DFT results

When Cs7V2F11 in P-6 is calculated with r2SCAN+U, the largest atomic moment is 2.19 μB, the magnetisation is 0.00 T and the lead of parallel spins over the best other order is -161 meV per magnetic atom. When paramelaconite (Cu4O3) is calculated with GGA-PBE, the largest atomic moment is 0.41 μB, the magnetisation is 0.00 T, the size of the spin polarisation at Fermi level is 0.0 % and the lead of parallel spins over the best other order is -6 meV per magnetic atom. Experimentally, Cu4O3 (I41/amd) has an ordered moment of 0.46 μB (for Cu, on Cu²⁺, the only magnetic site, by neutron diffraction, on a natural single crystal). When ZrCl3 in P-1 is calculated with r2SCAN+rVV10, the largest atomic moment is 0.48 μB, the magnetisation is 0.00 T and the lead of parallel spins over the best other order is -7 meV per magnetic atom. We ran HSE on ordered MnSe0.5S0.5 in Pmc21 and found that its largest atomic moment is 4.33 μB, its magnetisation is 0.00 T and its lead of parallel spins over the best other order is -96 meV per magnetic atom.